Q: What does PET-OMAD-S (machine-learned potential) give for TiCu [R-3m]?
A: The mean atomic volume is 13.8 A^3/atom.
In the lab, TiCu (P4/mmm) shows a volume of 14.08 Å³/atom (diffraction).

Task: estimate the DFT (r2SCAN) result for Na2Cu2TeO6 [C2/m].
Answer: mean atomic volume 12.3 A^3/atom
When it is measured, the volume is 12.23 Å³/atom (200 K, diffraction).

Task: estimate the DFT (PBEsol) result for PbZn4SeTe4 [R3m].
Answer: mean atomic volume 29.5 A^3/atom

Task: estimate the DFT (LDA) result for Na2CaSnO4 [C2/m] (+1.6% (010) biaxial strain).
Answer: mean in-plane stress (negative in compression) 2.838 GPa

Task: estimate the DFT (PBE) result for Fe2NiSn [Ama2].
Answer: formation energy per atom 0.00 eV atom⁻¹

Q: What does DFT (PBEsol) give for ordered Ge0.3125Si0.6875 [Pm] (+1% (001) biaxial strain)?
A: The mean atomic volume is 21.3 A^3/atom.

Task: estimate the DFT (PBEsol) result for ordered BaAgP0.5Sb0.5 [P-6m2].
Answer: mean atomic volume 27.8 A^3/atom

Task: estimate the DFT (PBE) result for MnNiAgAl [P4mm].
Answer: mean atomic volume 13.9 A^3/atom

Task: estimate the SevenNet-0 (machine-learned potential) result for HfMoN2 [P-6m2] (remark: without LO-TO splitting).
Answer: highest Γ-point phonon frequency 666 cm^-1

Q: What does DFT (r2SCAN) give for an atomically thin sheet of germanium diselenide (GeSe2)?
A: The ionization energy is 5.94 eV.

Q: What does DFT (r2SCAN) give for an atomically thin sheet of hafnium diselenide (HfSe2)?
A: The formation energy per atom is -1.55 eV atom⁻¹.

Q: What does PET-OMat-S (machine-learned potential) give for PtAuPd2Zn4 [Pmmm]?
A: The lowest q = 0 optical phonon frequency ν_opt (minus sign if imaginary) is 70.78 cm^-1.

Task: estimate the DFT (PBEsol) result for Cr2FeRuN [P4/mmm] (+2% biaxial strain in the (110) plane, other dimensions held).
Answer: ⟨dNN⟩ 2.040 Å, smallest first-neighbour distance of nitrogen 1.866 Å and longest N bond length in the first coordination shell 1.902 Å

Q: What does DFT (PBEsol) give for CoAu2AgSn4 [P2/m] (+1% uniaxial strain along [010], other dimensions held)?
A: The density of states N(E) averaged over approximately EF ± 0.2 eV is 0.546 states/eV per atom, the DOS spin polarization near EF is -5.15 %, the maximum site-projected spin moment is 0.331 Bohr magnetons, the strain energy Es is 0.825 meV atom⁻¹ and the σ (uniaxial, tension positive) is 1.314 GPa.

Task: estimate the vdW-DF-C09 result for TaWS2Se2 [P3m1] (under 1.5 GPa).
Answer: density of states N(E) averaged over approximately EF ± 0.2 eV 0.432 states/eV per atom

Q: What does DFT (PBEsol) give for V2CP MAX phase?
A: The mean atomic volume is 10.8 A^3/atom.

Task: estimate the PET-OMat-S (machine-learned potential) result for In8As5Sb3 [Pm] (+1.5% biaxial strain in the (100) plane).
Answer: mean atomic volume 32.9 A^3/atom

Task: estimate the DFT (PBEsol) result for MoGeSi [I4mm] (+2% (001) biaxial strain).
Answer: mean atomic volume 14.8 A^3/atom

Task: estimate the DFT (PBE) result for ordered BaZr0.5Ti0.5O3 [Fm-3m] (under 2.5 GPa).
Answer: unit-cell parameter a 8.199 Å, density ρ 6.142 g/cc, ⟨dNN⟩ 2.185 Å, smallest first-neighbour distance of titanium 1.992 Å, longest Ti bond length in the first coordination shell 1.992 Å and volume change -1.532 %

Q: What does DFT (LDA) give for PtPdNi2Ge4 [Pm]?
A: The density of states N(E) averaged over approximately EF ± 0.2 eV is 0.283 states/eV per atom.

Task: estimate the DFT (LDA) result for W7Co [Im-3m].
Answer: density of states N(E) averaged over approximately EF ± 0.2 eV 0.771 states/eV per atom, DOS spin polarization near EF -14.27 % and maximum site-projected spin moment 0.884 Bohr magnetons

Q: What does DFT (r2SCAN) give for LaPbAlNbO6 [F-43m] (under 5 GPa)?
A: The density of states N(E) averaged over approximately EF ± 0.2 eV is 0.518 states/eV per atom.

Q: What does r2SCAN+rVV10 give for ordered ReS1.5Se0.5 [Cm]?
A: The density of states N(E) averaged over approximately EF ± 0.2 eV is 0.266 states/eV per atom.

Q: What does DFT (r2SCAN) give for CuYCl4 [P2/m] (remark: doubtful)?
A: The average electron effective mass is 1.30 m_0.

Q: What does DFT (LDA) give for an atomically thin sheet of CrNbS4 (cell parameters taken from CrNbSe4)?
A: The work function is 5.82 eV.

Task: estimate the DFT (PBEsol) result for MnFePdNi5 [Immm] (+2.4% (010) biaxial strain).
Answer: net spin moment 1.23 μ_B/atom

Q: What does r2SCAN+D3(BJ) give for SnW2MoS8 [P3m1] (-3% uniaxial strain along [11-20], other dimensions held)?
A: The ⟨dNN⟩ is 2.428 Å, the smallest first-neighbour distance of tungsten is 2.409 Å and the longest W bond length in the first coordination shell is 2.432 Å.

Task: estimate the DFT (PBEsol) result for tetragonal perovskite PbVO3 (spins antiparallel between neighbouring (001) planes).
Answer: mean atomic volume 13.3 A^3/atom
In experiments on PbVO3 (P4mm), the volume is 13.45 Å³/atom (90 K, diffraction).

Q: What does SevenNet-0 (machine-learned potential) give for TiSiO4 [P-421m]?
A: The polycrystalline shear modulus in the Voigt-Reuss-Hill approximation is 133.0 GPa, the Young's modulus E in the Hill approximation is 337.6 GPa, the elastic stiffness c11 is 317.1 GPa, the elastic stiffness c12 is 173.5 GPa, the elastic stiffness c13 is 180.5 GPa and the elastic stiffness c33 is 560.5 GPa.

Task: estimate the DFT (PBEsol) result for ordered Ba0.5Ca0.5GaBi [P2/m] (under uniaxial strain of -1.2% in the [100] direction).
Answer: longest Ba bond length in the first coordination shell 3.715 Å and average Poisson strain 0.219 %

Q: What does DFT (LDA) give for LaYTi2O6 [P-3m1]?
A: The mean atomic volume is 12.9 A^3/atom.

Task: estimate the DFT (PBEsol) result for ordered Si0.5Ge0.5 [P3m1].
Answer: lowest q = 0 optical phonon frequency ν_opt (minus sign if imaginary) 63.45 cm^-1